First-principles data

Pb2GeBr6 [P-31m], sheet, 2 layers
functional: r²SCAN+rVV10
reciprocal of the direction-averaged inverse hole effective mass: 2.666 m_e

Na₃Sn₂F₆Cl [R3̄c]
functional: TPSSh
theoretical maximum bandgap in the neighbourhood of the Fermi energy: 4.078 eV
theoretical highest occupied to lowest unoccupied eigenvalue gap: 4.078 eV
experiment: optical gap 3.88 eV (UV-vis-NIR diffuse reflectance edge)

eta-trimanganese dinitride (110) surface, slab thickness = 5.9 Å
functional: r²SCAN
remark: not the ground state
magnetic moment per atom: 2.24 μB per atom

Co₆Ga₅Al [Cmmm]
functional: PET-OMat-S (machine-learned potential)
lowest optical phonon frequency at Γ (imaginary shown as negative): 110.6 1/cm

Pt₂S₃Se, freestanding sheet
functional: HLE17
ionisation energy: 7.57 eV

Sn₃Si₃N₈ [Pm]
functional: r²SCAN
average volume per atom: 13.3 Å³ per atom

Rb₂VCl₃F (100) surface [Immm], slab thickness = 6.3 Å
functional: HSE
remark: not the ground state
theoretical band gap: 2.47 eV

ZrTi₂N₄ [Cmcm], Ta dopant on a Ti site, 1 of 12 replaced
functional: r²SCAN
a-axis length: 2.982 Å
unit-cell edge length b: 9.797 Å
c-axis length: 10.01 Å
doped-site bond distance d_avg, averaged over the 6 nearest neighbours: 2.083 Å
ΔV/V (per-atom volumes): 0.628 %